First-principles data

We ran DFT (PBEsol) on Li3BiS4 (space group I-42m, tetragonal) (remark: without LO-TO splitting) and found that its highest Γ-point phonon frequency is 402 cm^-1.
We ran r2SCAN meta-GGA on Mg2SeTe (space group P3m1) (+2.25% shear strain between [0001] and [1-100]) (remark: without LO-TO splitting) and found that its highest Γ-point phonon frequency is 296 cm^-1.
We ran r2SCAN meta-GGA on InAl5Sb6 (space group C222, orthorhombic) (remark: without LO-TO splitting) and found that its highest Γ-point phonon frequency is 334 cm^-1.
We ran r2SCAN+rVV10 on SnGeSb2Se5 (space group R3m, rhombohedral) (remark: without LO-TO splitting) and found that its highest Γ-point phonon frequency is 210 cm^-1.
When Mg4PdGa (space group I422) is calculated with r2SCAN meta-GGA (remark: without LO-TO splitting), the highest Γ-point phonon frequency is 269 cm^-1.
When Mo3WN4 (space group P-6m2) (+0.8% uniaxial strain along [11-20]) is calculated with r2SCAN meta-GGA (remark: without LO-TO splitting), the highest Γ-point phonon frequency is 590 cm^-1.
When SrPtSeO6 (space group P312, trigonal) (lattice parameters set to SrPtWO6 values) is calculated with r2SCAN+D3(BJ)-ATM (remark: without LO-TO splitting), the highest Γ-point phonon frequency is 682 cm^-1.
When magnesium metavanadate (space group C2/m, monoclinic) (biaxially strained by -2.4% in the (010) plane) is calculated with HSE06 hybrid DFT (remark: without LO-TO splitting), the highest Γ-point phonon frequency is 1063 cm^-1. Measurements on unstrained MgV2O6 (monoclinic brannerite-type, C2/m) find a highest zone-centre phonon of 922 cm⁻¹ (powder, 300 K, Raman).
When Rb2NaBeF6 (space group Fm-3m, cubic) is calculated with PET-MAD-S 1.6 (machine-learned potential) (remark: without LO-TO splitting), the highest Γ-point phonon frequency is 426 cm^-1.
We ran DFT (PBEsol) on Cd2Be4SOTe4 (space group C2) (remark: without LO-TO splitting) and found that its highest Γ-point phonon frequency is 738 cm^-1.
We ran PET-OMat-S (machine-learned potential) on Sc3Ni2Zn (space group P4/mmm, tetragonal) (remark: without LO-TO splitting) and found that its highest Γ-point phonon frequency is 255 cm^-1.
When Cu2InGaS4 (space group I-4) is calculated with r2SCAN meta-GGA (remark: without LO-TO splitting), the highest Γ-point phonon frequency is 341 cm^-1.